CaRh2O6 (space group P-31m)
functional: DFT-PBEsol
density: 5.105 g/cm³
mean distance to the nearest neighbour: 1.981 Å
lattice constant a: 5.160 Å
lattice constant c: 4.823 Å
mean distance from the Rh site to its 6 nearest neighbours: 1.934 Å

Ti8Mo2NiPt (space group I4/mmm), -0.75% biaxial strain in the (100) plane
functional: DFT-PBEsol
lowest optical phonon at the zone centre (negative if imaginary): 48.13 cm⁻¹

SrCu2S2 (space group I4/mmm)
functional: optPBE-vdW
mean electron effective mass: 0.19 m_e

Ga2Al2N3P (space group Cmm2)
functional: PET-OMAD-S (machine-learned potential)
remark: without LO-TO splitting
highest zone-center phonon frequency: 612 cm-1

GaAl5PAs5 (space group P3m1)
functional: SevenNet-l3i5 (machine-learned potential)
remark: without LO-TO splitting
highest zone-center phonon frequency: 398 cm-1

Ti3FeAl4 (space group P4/mmm)
functional: PBEsol+SOC
density of states within about 0.2 eV of the Fermi level: 0.961 states/eV per atom

CaSiTeO6 (space group P-6c2), +1.5% uniaxial strain along [0001]
functional: DFT-PBEsol
static dielectric constant: 9.6

LiIrTe2 (space group P6_3/mmc)
functional: PBEsol+SOC
remark: doubtful: it includes the strain energy of another functional's geometry
formation energy: -0.34 eV/atom

Sn2Si3C4Ge (space group R3m), at 3 GPa
functional: DFT (r2SCAN)
lowest optical phonon at the zone centre (negative if imaginary): 68.23 cm⁻¹

Cd2InAl3O8 (space group R-3m)
functional: PET-OMat-S (machine-learned potential)
bulk modulus: 152 GPa

RhAl3 (space group Cmcm)
functional: DFT-PBEsol
phonon-limited resistivity at 300 K: 13.5 μΩ cm

Ti2InSi (space group P4/mmm)
functional: DFT-PBEsol
resistivity times mean free path, ρλ (in the basal plane): 12.84 10⁻¹⁶ Ω m²
resistivity times mean free path, ρλ (along c): 25.65 10⁻¹⁶ Ω m²
Poisson's ratio (Hill average): 0.326
longitudinal speed of sound in a polycrystal: 5.551 km/s
transverse speed of sound in a polycrystal: 2.823 km/s
elastic Debye temperature: 372.1 K

wolframite-type NiWO4, +2% biaxial strain in the (001) plane, other dimensions held
functional: DFT-PBEsol
remark: not the ground state; without LO-TO splitting
highest zone-center phonon frequency: 808 cm-1
expt.: unstrained NiWO4 (wolframite, monoclinic, P2/c): highest zone-centre phonon 891 cm⁻¹ (powder, Raman)

HfTaIn4 (space group P4/mmm), -1% biaxial strain in the (001) plane
functional: HISS+SOC
density of states within about 0.2 eV of the Fermi level: 0.338 states/eV per atom
energy relative to the unstrained cell: 2.868 meV/atom
mean in-plane stress, positive in tension: -2.175 GPa

InGa2AlO6 (space group R-3), at 5 GPa
functional: hybrid DFT (HSE06)
theoretical band gap: 4.61 eV

ordered AlP0.75Sb0.25 (space group P3m1), on the lattice of Ga4P3Sb
functional: DFT (r2SCAN)
mean distance to the nearest neighbour: 2.398 Å
mean distance from the Al site to its 4 nearest neighbours: 2.440 Å

ZrPtGa (space group P6_3/mmc), -0.75% uniaxial strain along [11-20]
functional: r²SCAN+SOC
volume: 17.1 Å³/atom

HfRuFe4 (space group F-43m)
functional: DFT (r2SCAN)
remark: without LO-TO splitting
highest zone-center phonon frequency: 410 cm-1

BiFeB2O6 (space group R-3)
functional: r²SCAN+rVV10
remark: not the ground state
hole mass (harmonic mean over directions): 1.189 m_e
largest spin moment on one atom: 4.116 μB

SnSiSSe3 (space group P3m1)
functional: r²SCAN+D3(BJ)
theoretical band gap: 0.68 eV

In2GaP2As (space group I-4m2), +3% biaxial strain in the (001) plane
functional: WC
remark: doubtful: the gap is so narrow that the bands may be crossed or inverted
theoretical smallest direct gap: 0.141 eV

AuCuBr6 (space group R-3)
functional: HISS
volume: 26.9 Å³/atom

chi-WCo3, -3% biaxial strain in the (10-10) plane
functional: DFT (r2SCAN)
density of states within about 0.2 eV of the Fermi level: 0.521 states/eV per atom
spin polarisation near the Fermi level: 8.26 %
largest spin moment on one atom: 0.752 μB
energy relative to the unstrained cell: 32.24 meV/atom
mean in-plane stress, positive in tension: -17.05 GPa

Zr3S2Se4 (space group P3m1)
functional: r²SCAN+rVV10
formation energy: -1.67 eV/atom

Au2HgSiS4 (space group I-42m)
functional: r²SCAN+D4
remark: doubtful: it includes the strain energy of another functional's geometry
formation energy: -0.26 eV/atom

ZnInGa (space group P4/nmm)
functional: PET-OMAD-S (machine-learned potential)
remark: without LO-TO splitting
highest zone-center phonon frequency: 161 cm-1

Cu3Ga (space group Pm-3m)
functional: DFT-PBEsol
volume: 12.0 Å³/atom

Tl4InBr3I2 (space group C2/m)
functional: DFT-PBEsol
volume: 37.3 Å³/atom

InGaN2 (space group R-3m), at 3 GPa
functional: vdW-DF-C09
volume: 11.1 Å³/atom

LiTlC (space group F-43m)
functional: hybrid DFT (HSE06)
theoretical band gap: 0.00 eV

TiPtCoAl (space group F-43m)
functional: PET-OMat-S (machine-learned potential)
remark: not the ground state
longitudinal speed of sound in a polycrystal: 5.210 km/s
transverse speed of sound in a polycrystal: 2.643 km/s
elastic Debye temperature: 364.7 K

MnIrCoGe (space group F-43m)
functional: hybrid DFT (HSE06)
elastic constant C44: 106.6 GPa
largest spin moment on one atom: 3.872 μB
Poisson's ratio (Hill average): 0.317
longitudinal speed of sound in a polycrystal: 4.875 km/s
transverse speed of sound in a polycrystal: 2.524 km/s
elastic Debye temperature: 355.3 K